When Zn2MgSe3 (alloy, P63mc) is measured, the thermal conductivity is 2.287 W/(m K) (295 K, photopyroelectric calorimetry).
Task: estimate the Boltzmann equation in r²SCAN result for Zn2MgSe3 in Cmc2_1, #36 (temperature: 300).
Answer: lattice thermal conductivity (κxx + κyy + κzz)/3 at 300 K in r2SCAN 11.8 W m-1 K-1, minimum principal component of κph(300 K) from the BTE at the r²SCAN level 10.99 W m-1 K-1, max-to-min anisotropy ratio of the phonon thermal conductivity at 300 K from r²SCAN BTE calculations 1.16, average relative linewidth ⟨Γ/ω⟩ at 300 K from the r2SCAN phonon Boltzmann equation 0.90 % and ratio of coherence conductivity κc to total lattice thermal conductivity κL at 300 K (BTE with the r2SCAN functional) 1.04 %

Q: What does Boltzmann equation in r²SCAN give for MgHg3S4 in I-42m (temperature: 300)?
A: The lattice thermal conductivity (κxx + κyy + κzz)/3 at 300 K in r2SCAN is 0.561 W m-1 K-1, the minimum principal component of κph(300 K) from the BTE at the r²SCAN level is 0.51 W m-1 K-1, the max-to-min anisotropy ratio of the phonon thermal conductivity at 300 K from r²SCAN BTE calculations is 1.14, the average relative linewidth ⟨Γ/ω⟩ at 300 K from the r2SCAN phonon Boltzmann equation is 6.95 % and the ratio of coherence conductivity κc to total lattice thermal conductivity κL at 300 K (BTE with the r2SCAN functional) is 28.03 %.

Task: estimate the Boltzmann equation in r²SCAN result for Ca3B2O6 in Pnnm, #58 (temperature: 300).
Answer: lattice thermal conductivity (κxx + κyy + κzz)/3 at 300 K in r2SCAN 7 W m-1 K-1, minimum principal component of κph(300 K) from the BTE at the r²SCAN level 6.26 W m-1 K-1, max-to-min anisotropy ratio of the phonon thermal conductivity at 300 K from r²SCAN BTE calculations 1.26, average relative linewidth ⟨Γ/ω⟩ at 300 K from the r2SCAN phonon Boltzmann equation 1.30 % and ratio of coherence conductivity κc to total lattice thermal conductivity κL at 300 K (BTE with the r2SCAN functional) 5.00 %

Q: What does Boltzmann equation in r²SCAN give for GaAl2N3 in Cmc21 (temperature: 300)?
A: The lattice thermal conductivity (κxx + κyy + κzz)/3 at 300 K in r2SCAN is 111.9 W m-1 K-1, the minimum principal component of κph(300 K) from the BTE at the r²SCAN level is 108.27 W m-1 K-1, the max-to-min anisotropy ratio of the phonon thermal conductivity at 300 K from r²SCAN BTE calculations is 1.08, the average relative linewidth ⟨Γ/ω⟩ at 300 K from the r2SCAN phonon Boltzmann equation is 0.28 % and the ratio of coherence conductivity κc to total lattice thermal conductivity κL at 300 K (BTE with the r2SCAN functional) is 0.18 %.

Task: estimate the Boltzmann equation in r²SCAN result for LaCa2KF8 in P4/mmm, #123 (temperature: 300).
Answer: lattice thermal conductivity (κxx + κyy + κzz)/3 at 300 K in r2SCAN 3.07 W m-1 K-1, minimum principal component of κph(300 K) from the BTE at the r²SCAN level 3.05 W m-1 K-1, max-to-min anisotropy ratio of the phonon thermal conductivity at 300 K from r²SCAN BTE calculations 1.01, average relative linewidth ⟨Γ/ω⟩ at 300 K from the r2SCAN phonon Boltzmann equation 4.52 % and ratio of coherence conductivity κc to total lattice thermal conductivity κL at 300 K (BTE with the r2SCAN functional) 14.92 %

Task: estimate the Boltzmann equation in r²SCAN result for SnZrO4 in P2/c, #13 (temperature: 300).
Answer: lattice thermal conductivity (κxx + κyy + κzz)/3 at 300 K in r2SCAN 12.41 W m-1 K-1, minimum principal component of κph(300 K) from the BTE at the r²SCAN level 10.02 W m-1 K-1, max-to-min anisotropy ratio of the phonon thermal conductivity at 300 K from r²SCAN BTE calculations 1.41, average relative linewidth ⟨Γ/ω⟩ at 300 K from the r2SCAN phonon Boltzmann equation 1.35 % and ratio of coherence conductivity κc to total lattice thermal conductivity κL at 300 K (BTE with the r2SCAN functional) 3.08 %

Task: estimate the Boltzmann equation in r²SCAN result for TiHf2O6 in Pbcn, #60 (temperature: 300).
Answer: lattice thermal conductivity (κxx + κyy + κzz)/3 at 300 K in r2SCAN 3.82 W m-1 K-1, minimum principal component of κph(300 K) from the BTE at the r²SCAN level 2.61 W m-1 K-1, max-to-min anisotropy ratio of the phonon thermal conductivity at 300 K from r²SCAN BTE calculations 1.71, mean fractional phonon linewidth ⟨Γ/ω⟩ at T = 300 K from r²SCAN 2.2 % and ratio of coherence conductivity κc to total lattice thermal conductivity κL at 300 K (BTE with the r2SCAN functional) 15.73 %

Task: estimate the Boltzmann equation in r²SCAN result for MgCa3Se4 in Cmmm, #65 (temperature: 300).
Answer: lattice thermal conductivity (κxx + κyy + κzz)/3 at 300 K in r2SCAN 5.4 W m-1 K-1, minimum principal component of κph(300 K) from the BTE at the r²SCAN level 4.89 W m-1 K-1, max-to-min anisotropy ratio of the phonon thermal conductivity at 300 K from r²SCAN BTE calculations 1.15, average relative linewidth ⟨Γ/ω⟩ at 300 K from the r2SCAN phonon Boltzmann equation 2.50 % and ratio of coherence conductivity κc to total lattice thermal conductivity κL at 300 K (BTE with the r2SCAN functional) 6.00 %

Task: estimate the Boltzmann equation in r²SCAN result for MnZnLi2F6 in R3, #146 (temperature: 300) (remark: without scattering by spins).
Answer: lattice thermal conductivity (κxx + κyy + κzz)/3 at 300 K in r2SCAN 2.72 W m-1 K-1, minimum principal component of κph(300 K) from the BTE at the r²SCAN level 2.69 W m-1 K-1 and max-to-min anisotropy ratio of the phonon thermal conductivity at 300 K from r²SCAN BTE calculations 1.03

Q: What does Boltzmann equation in r²SCAN give for Cr2SiO5 in I4_1/amd, #141 (temperature: 300) (remark: without scattering by spins)?
A: The lattice thermal conductivity (κxx + κyy + κzz)/3 at 300 K in r2SCAN is 28.29 W m-1 K-1, the minimum principal component of κph(300 K) from the BTE at the r²SCAN level is 15.57 W m-1 K-1 and the max-to-min anisotropy ratio of the phonon thermal conductivity at 300 K from r²SCAN BTE calculations is 2.23.

Q: What does Boltzmann equation in r²SCAN give for CdSiAsP in Cc, #9 (temperature: 300)?
A: The lattice thermal conductivity (κxx + κyy + κzz)/3 at 300 K in r2SCAN is 10.24 W m-1 K-1, the minimum principal component of κph(300 K) from the BTE at the r²SCAN level is 9.62 W m-1 K-1, the max-to-min anisotropy ratio of the phonon thermal conductivity at 300 K from r²SCAN BTE calculations is 1.12, the average relative linewidth ⟨Γ/ω⟩ at 300 K from the r2SCAN phonon Boltzmann equation is 0.91 % and the ratio of coherence conductivity κc to total lattice thermal conductivity κL at 300 K (BTE with the r2SCAN functional) is 0.52 %.

Q: What does Boltzmann equation in r²SCAN give for Ca2Ge3O8 in C2/m (temperature: 300)?
A: The lattice thermal conductivity (κxx + κyy + κzz)/3 at 300 K in r2SCAN is 7.5 W m-1 K-1, the minimum principal component of κph(300 K) from the BTE at the r²SCAN level is 6.04 W m-1 K-1, the max-to-min anisotropy ratio of the phonon thermal conductivity at 300 K from r²SCAN BTE calculations is 1.64, the average relative linewidth ⟨Γ/ω⟩ at 300 K from the r2SCAN phonon Boltzmann equation is 2.49 % and the ratio of coherence conductivity κc to total lattice thermal conductivity κL at 300 K (BTE with the r2SCAN functional) is 6.46 %.

Task: estimate the Boltzmann equation in r²SCAN result for Cd2Li2O3 in R-3m, #166 (temperature: 300).
Answer: lattice thermal conductivity (κxx + κyy + κzz)/3 at 300 K in r2SCAN 5.3 W m-1 K-1, minimum principal component of κph(300 K) from the BTE at the r²SCAN level 4.27 W m-1 K-1, max-to-min anisotropy ratio of the phonon thermal conductivity at 300 K from r²SCAN BTE calculations 1.36, mean fractional phonon linewidth ⟨Γ/ω⟩ at T = 300 K from r²SCAN 4.3 % and ratio of coherence conductivity κc to total lattice thermal conductivity κL at 300 K (BTE with the r2SCAN functional) 8.12 %

Task: estimate the Boltzmann equation in r²SCAN+rVV10 result for InGeSe3 in R-3, #148 (temperature: 300).
Answer: lattice thermal conductivity (κxx + κyy + κzz)/3 at 300 K in r2SCAN 3.52 W m-1 K-1, minimum principal component of κph(300 K) from the BTE at the r²SCAN level 1.20 W m-1 K-1, max-to-min anisotropy ratio of the phonon thermal conductivity at 300 K from r²SCAN BTE calculations 3.91, average relative linewidth ⟨Γ/ω⟩ at 300 K from the r2SCAN phonon Boltzmann equation 1.84 % and ratio of coherence conductivity κc to total lattice thermal conductivity κL at 300 K (BTE with the r2SCAN functional) 3.32 %

Task: estimate the Boltzmann equation in r²SCAN result for Zn2GeTe4 in I-4 (temperature: 300).
Answer: lattice thermal conductivity (κxx + κyy + κzz)/3 at 300 K in r2SCAN 4.78 W m-1 K-1, minimum principal component of κph(300 K) from the BTE at the r²SCAN level 3.75 W m-1 K-1, max-to-min anisotropy ratio of the phonon thermal conductivity at 300 K from r²SCAN BTE calculations 1.41, average relative linewidth ⟨Γ/ω⟩ at 300 K from the r2SCAN phonon Boltzmann equation 1.00 % and ratio of coherence conductivity κc to total lattice thermal conductivity κL at 300 K (BTE with the r2SCAN functional) 0.97 %

Task: estimate the Boltzmann equation in r²SCAN result for GaScO3 in Pnma, #62 (temperature: 300).
Answer: lattice thermal conductivity (κxx + κyy + κzz)/3 at 300 K in r2SCAN 4.99 W m-1 K-1, minimum principal component of κph(300 K) from the BTE at the r²SCAN level 4.70 W m-1 K-1, max-to-min anisotropy ratio of the phonon thermal conductivity at 300 K from r²SCAN BTE calculations 1.17, average relative linewidth ⟨Γ/ω⟩ at 300 K from the r2SCAN phonon Boltzmann equation 3.16 % and ratio of coherence conductivity κc to total lattice thermal conductivity κL at 300 K (BTE with the r2SCAN functional) 17.02 %

Q: What does Boltzmann equation in r²SCAN give for Ga4CdSb4Se in Cm, #8 (temperature: 300)?
A: The lattice thermal conductivity (κxx + κyy + κzz)/3 at 300 K in r2SCAN is 9.27 W m-1 K-1, the minimum principal component of κph(300 K) from the BTE at the r²SCAN level is 8.16 W m-1 K-1, the max-to-min anisotropy ratio of the phonon thermal conductivity at 300 K from r²SCAN BTE calculations is 1.32, the average relative linewidth ⟨Γ/ω⟩ at 300 K from the r2SCAN phonon Boltzmann equation is 0.80 % and the ratio of coherence conductivity κc to total lattice thermal conductivity κL at 300 K (BTE with the r2SCAN functional) is 1.00 %.

Q: What does Boltzmann equation in r²SCAN give for Zn2SrO3 in Cmc2_1, #36 (temperature: 300)?
A: The lattice thermal conductivity (κxx + κyy + κzz)/3 at 300 K in r2SCAN is 4.51 W m-1 K-1, the minimum principal component of κph(300 K) from the BTE at the r²SCAN level is 3.51 W m-1 K-1, the max-to-min anisotropy ratio of the phonon thermal conductivity at 300 K from r²SCAN BTE calculations is 1.48, the average relative linewidth ⟨Γ/ω⟩ at 300 K from the r2SCAN phonon Boltzmann equation is 2.33 % and the ratio of coherence conductivity κc to total lattice thermal conductivity κL at 300 K (BTE with the r2SCAN functional) is 5.64 %.

Q: What does Boltzmann equation in r²SCAN give for InSc2O in P6_3/mmc, #194 (temperature: 300) (remark: without scattering by electrons; metallic, and in good metals electrons carry most of the heat; the lattice part leaves out scattering by electrons, so may be too high)?
A: The lattice thermal conductivity (κxx + κyy + κzz)/3 at 300 K in r2SCAN is 10.21 W m-1 K-1, the minimum principal component of κph(300 K) from the BTE at the r²SCAN level is 7.46 W m-1 K-1 and the max-to-min anisotropy ratio of the phonon thermal conductivity at 300 K from r²SCAN BTE calculations is 1.55.

Task: estimate the Boltzmann equation in r²SCAN result for HgMgTe2 in I-42d, #122 (temperature: 300).
Answer: lattice thermal conductivity (κxx + κyy + κzz)/3 at 300 K in r2SCAN 0.80 W m-1 K-1, minimum principal component of κph(300 K) from the BTE at the r²SCAN level 0.79 W m-1 K-1, max-to-min anisotropy ratio of the phonon thermal conductivity at 300 K from r²SCAN BTE calculations 1.03, average relative linewidth ⟨Γ/ω⟩ at 300 K from the r2SCAN phonon Boltzmann equation 4.38 % and ratio of coherence conductivity κc to total lattice thermal conductivity κL at 300 K (BTE with the r2SCAN functional) 9.73 %

Task: estimate the Boltzmann equation in r²SCAN result for orthorhombic BeSiN2 in Pna2_1, #33 (temperature: 300).
Answer: lattice thermal conductivity (κxx + κyy + κzz)/3 at 300 K in r2SCAN 144.79 W m-1 K-1, minimum principal component of κph(300 K) from the BTE at the r²SCAN level 139.97 W m-1 K-1, max-to-min anisotropy ratio of the phonon thermal conductivity at 300 K from r²SCAN BTE calculations 1.06, average relative linewidth ⟨Γ/ω⟩ at 300 K from the r2SCAN phonon Boltzmann equation 0.16 % and ratio of coherence conductivity κc to total lattice thermal conductivity κL at 300 K (BTE with the r2SCAN functional) 0.19 %

Task: estimate the Boltzmann equation in r²SCAN result for Mg2SeS in Pna21 (temperature: 300).
Answer: lattice thermal conductivity (κxx + κyy + κzz)/3 at 300 K in r2SCAN 11.29 W m-1 K-1, minimum principal component of κph(300 K) from the BTE at the r²SCAN level 10.53 W m-1 K-1, max-to-min anisotropy ratio of the phonon thermal conductivity at 300 K from r²SCAN BTE calculations 1.18, average relative linewidth ⟨Γ/ω⟩ at 300 K from the r2SCAN phonon Boltzmann equation 0.79 % and ratio of coherence conductivity κc to total lattice thermal conductivity κL at 300 K (BTE with the r2SCAN functional) 1.29 %

Q: What does Boltzmann equation in r²SCAN give for HgY2O4 in P-3m1, #164 (temperature: 300)?
A: The lattice thermal conductivity (κxx + κyy + κzz)/3 at 300 K in r2SCAN is 6.64 W m-1 K-1, the minimum principal component of κph(300 K) from the BTE at the r²SCAN level is 5.87 W m-1 K-1, the max-to-min anisotropy ratio of the phonon thermal conductivity at 300 K from r²SCAN BTE calculations is 1.20, the average relative linewidth ⟨Γ/ω⟩ at 300 K from the r2SCAN phonon Boltzmann equation is 2.13 % and the ratio of coherence conductivity κc to total lattice thermal conductivity κL at 300 K (BTE with the r2SCAN functional) is 2.40 %.

Q: What does Boltzmann equation in r²SCAN give for Zr8O2N3 in R-3m, #166 (temperature: 300) (remark: without scattering by electrons; metallic, and in good metals electrons carry most of the heat; the lattice part leaves out scattering by electrons, so may be too high)?
A: The lattice thermal conductivity (κxx + κyy + κzz)/3 at 300 K in r2SCAN is 16.9 W m-1 K-1, the minimum principal component of κph(300 K) from the BTE at the r²SCAN level is 12.15 W m-1 K-1 and the max-to-min anisotropy ratio of the phonon thermal conductivity at 300 K from r²SCAN BTE calculations is 1.58.